DFT results

formula & symmetry & system & theory & remark & top optical phonon [cm⁻¹] & experiment \\
\hline
Co₃IrSi₄ & R3, No. 146 & - & MACE-MPA-0 (machine-learned potential) & without LO-TO splitting & 414 & - \\
CaF2-type platinum dialuminide & - & - & DFT (PBE) & without LO-TO splitting & 286 & - \\
MgZnO₂ & P4/mmm, No. 123 & -1.5% (100) biaxial strain & DFT (PBE) & without LO-TO splitting & 512 & - \\
rock-salt CdTe & Fm-3m & - & DFT-LDA & without LO-TO splitting & 91 & CdTe (F-43m): highest zone-centre phonon = 141 cm⁻¹ (Raman scattering) \\
HfSSe & - & 2D form & DFT (PBE) & without LO-TO splitting & 305 & - \\
L12 Pt₃Ni & Pm3̄m, No. 221 & - & DFT (PBE) & not the ground state; without LO-TO splitting & 199 & - \\
selenium disulfide & C2, No. 5 & -1% (010) biaxial strain & PBE+D3(BJ) & without LO-TO splitting & 437 & - \\
FeCoNi₂B₄ & Pm, No. 6 & - & SevenNet-l3i5 (machine-learned potential) & without LO-TO splitting & 676 & - \\
Y₄GaSb & R3̄m, No. 166 & - & PET-MAD-S 1.6 (machine-learned potential) & without LO-TO splitting & 173 & - \\
BaCl2 & P-62m & -3% uniaxial strain along [0001] & DFT (PBEsol) & without LO-TO splitting & 220 & - \\
In₄Al₂N₅Sb & Cm, No. 8 & - & PET-MAD-S 1.6 (machine-learned potential) & without LO-TO splitting & 756 & - \\
ZrTi₃O₈ & P2/m, No. 10 & - & r2SCAN meta-GGA & without LO-TO splitting & 805 & - \\
MgCdGa₄O₈ & F4̄3m, No. 216 & - & MACE-MPA-0 (machine-learned potential) & without LO-TO splitting & 701 & - \\
zinc-blende beryllia & - & - & DFT (PBE) & without LO-TO splitting & 703 & BeO (bromellite, P63mc): highest zone-centre phonon = 1097 cm⁻¹ (Raman) \\
ZrWTe8 & P422 & - & PET-MAD-S 1.6 (machine-learned potential) & without LO-TO splitting & 192 & - \\
InGaPSb & Pmm2, No. 25 & +1% (001) biaxial strain & DFT-LDA & without LO-TO splitting & 307 & - \\
BaCaSn₂O₆ & Amm2, No. 38 & - & r2SCAN meta-GGA & without LO-TO splitting & 788 & - \\
HfAl & P6̄m2, No. 187 & - & PET-OMat-S (machine-learned potential) & without LO-TO splitting & 302 & - \\
La2ScGaO6 & P4/mmm & - & DFT (PBE) & without LO-TO splitting & 714 & - \\
Li3Cu3NAs & Pmmm & - & PET-OMAD-S (machine-learned potential) & without LO-TO splitting & 884 & - \\
tantalum mononitride & P6₃/mmc, No. 194 & -4.5% biaxial (0001) strain at constant perpendicular cell length & optB88-vdW & without LO-TO splitting & 643 & - \\
In2Ga3P5 & R3m & at 6 GPa & DFT (PBEsol) & without LO-TO splitting & 405 & - \\
PbSn & I4̄m2, No. 119 & - & r2SCAN meta-GGA & without LO-TO splitting & 102 & - \\
MgCdHf2O6 & R3 & - & SevenNet-l3i5+D3(BJ) (machine-learned potential) & without LO-TO splitting & 660 & - \\
Ga₃In₂Sb₅ & Imm2, No. 44 & - & PET-MAD-S 1.6 (machine-learned potential) & without LO-TO splitting & 211 & - \\
wurtzite cadmium sulphide & P6₃mc, No. 186 & +2% biaxial (101̄0) strain at constant perpendicular cell length & vdW-DF-cx & without LO-TO splitting & 280 & CdS (F-43m): highest zone-centre phonon = 246 cm⁻¹ (film, 4.1 nm, 100 K, in situ resonant Raman) \\
SiGe₂C & P4̄m2, No. 115 & +1.5% uniaxial strain parallel to [100] & DFT (PBE) & without LO-TO splitting & 546 & - \\
CsCl-type rubidium iodide & - & - & r2SCAN meta-GGA & without LO-TO splitting & 63 & RbI (Fm-3m): highest zone-centre phonon = 76 cm⁻¹ (film, far-infrared transmission) \\
L21-TiNi₂Al & - & - & EAM (force field) & without LO-TO splitting & 261 & - \\
CdZnSe₂ & R3m, No. 160 & - & SevenNet-l3i5 (machine-learned potential) & without LO-TO splitting & 194 & - \\
ScInN₂ & P4/mmm, No. 123 & - & DFT (PBEsol) & without LO-TO splitting & 508 & - \\
Ni2AuSn & Fm-3m & - & DFT (PBEsol) & without LO-TO splitting & 200 & - \\